First-principles data

[PET-OMat-S (machine-learned potential)] ScTiMn4 (space group F-43m) (remark: without LO-TO splitting): maximum zone-center phonon frequency (no LO-TO splitting) = 346 cm⁻¹
[PBEsol] CsLaS2 (space group R-3m), on the lattice of CsErS2 (remark: without LO-TO splitting): maximum zone-center phonon frequency (no LO-TO splitting) = 277 cm⁻¹
[r2SCAN] rhombohedral Al4C3 (space group R-3m) (remark: without LO-TO splitting): maximum zone-center phonon frequency (no LO-TO splitting) = 886 cm⁻¹; vs observed: highest zone-centre phonon = 864 cm⁻¹ (the highest of six Raman-active modes, at room temperature, by Raman spectroscopy, on a powder)
[PBEsol] Sc3Pd2Zn (space group P4/mmm) (remark: without LO-TO splitting): maximum zone-center phonon frequency (no LO-TO splitting) = 264 cm⁻¹